First-principles data

[PET-OMAD, harmonic, on a structure that the potential relaxed and DFT didn't] rock-salt potassium bromide (remark: without LO-TO splitting): maximum zone-center phonon frequency (no LO-TO splitting) = 110 cm-1 [experimental value: KBr (Fm-3m): highest zone-centre phonon = 115 cm⁻¹ (film, far-infrared transmission)]
[G0W0@HSE06] monoclinic potassium lead chloride in P2₁/c, on the r2SCAN+rVV10 structure (remark: it relaxed far from the starting structure): calculated minimum direct band gap = 5.96 eV [experimental value: band gap = 4.79 eV (monoclinic)]
[PBEsol] orthorhombic silver metaniobate in Pbcm: unit cell dimension b = 5.605 Å, c lattice constant = 15.513 Å [experimental value: a = 5.546, b = 5.603, c = 15.636 Å (292 K, diffraction, on the paper's own axes)]
[r2SCAN+D3, under hydrostatic pressure] bismuthinite (bismuth sulphide) in Pnma: compression modulus = 33 GPa [experimental value: bulk modulus = 38.9 GPa (powder, pressure-volume equation of state)]
[r²SCAN] cubic dilithium sulfide: heat of formation = -1.51 eV/atom [experimental value: formation enthalpy = -441.4 kJ/mol (298.15 K)]
[vdW-DF-cx] L12 Pd₃Fe in Pm3̄m: a = 3.837 Å [experimental value: a = 3.855 Å (Cu3Au type, X-ray diffraction)]
[r²SCAN] C15 HfCo2 in Fd-3m: a = 6.890 Å [experimental value: a = 6.896 Å (C15, 298 K)]
[revPBE] rhombohedral B4C in R-3m: elastic constant C33 = 513 GPa, elastic constant C44 = 143 GPa, elastic constant C66 = 190 GPa
[r2SCAN+D3] orthorhombic CdTmCsTe₃ in Cmcm: a = 4.456 Å, unit cell dimension b = 16.802 Å, c lattice constant = 11.694 Å [experimental value: a = 4.457, b = 16.824, c = 11.696 Å (293 K, diffraction, on the paper's own axes)]
[r2SCAN, harmonic] tetragonal Ru₂USi₂ in I4/mmm (remark: the same as without the splitting, since it is a metal in r²SCAN): highest vibrational frequency at Γ including longitudinal-transverse optical splitting = 417 cm-1
[r²SCAN] orthorhombic bismuthyl iodate in Pca2₁: cohesive energy = 3.27 eV/atom
[PBE] orthorhombic thorium monosilicide in Pnma: V/N = 24.3 Å³/atom [experimental value: volume = 24.08 Å³/atom (diffraction)]
[B3LYP] WCl6 in R-3 (remark: it relaxed far from the starting structure): V/N = 109.0 Å³/atom [experimental value: volume = 25.50 Å³/atom (diffraction)]
[r2SCAN+D4] inverse spinel cobalt gallate in Imma (remark: in its own antiferromagnetic order): net spin moment = 0.00 μB/atom
[LAK] pseudobrookite-type magnesium dititanate: heat of formation = -3.31 eV/atom [experimental value: formation enthalpy = -2509 kJ/mol (298 K, NIST-JANAF thermochemical tables)]
[r2SCANh] inverse spinel cobalt ferrite in Imma: calculated VBM–CBM gap = 1.30 eV
[revPBE] delta′-LiAl3 in Pm-3m: a = 4.051 Å [experimental value: a = 4.01 Å (δ' (L1_2), precipitate in Al-Li alloys)]
[r2SCAN+D4] Tl3TaS4 in I-43m: heat of formation = -0.82 eV/atom
[OFR2] tetragonal cerium dicarbide in I4/mmm: spin moment at the Ce site = 0.00 μ_B [experimental value: ordered moment = 1.74 μB (for Ce, at 5 K, by neutron diffraction, on a powder)]
[vdW-DF2] melilite-type dicalcium magnesium disilicate: a = 7.949 Å, c lattice constant = 5.083 Å [experimental value: a = 7.835, c = 5.009 Å (akermanite)]
[revPBE+D3] hcp Tc in P63/mmc: compression modulus = 326 GPa [experimental value: bulk modulus = 281 GPa (hcp, polycrystal, 298 K)]
[optB88-vdW] Cr2N in P-31m: heat of formation = -0.50 eV/atom [experimental value: formation enthalpy = -30.8 kcal/mol, or -0.445 eV/atom (298.15 K, combustion calorimetry)]
[LAK] trirutile cobalt(II) antimonate: heat of formation = -1.56 eV/atom
[r2SCAN+D3] hexagonal AgYbGe in P6̄2m: a = 7.052 Å, c lattice constant = 4.212 Å [experimental value: a = 7.05, c = 4.14 Å (hexagonal ZrNiAl-type, 300 K, diffraction)]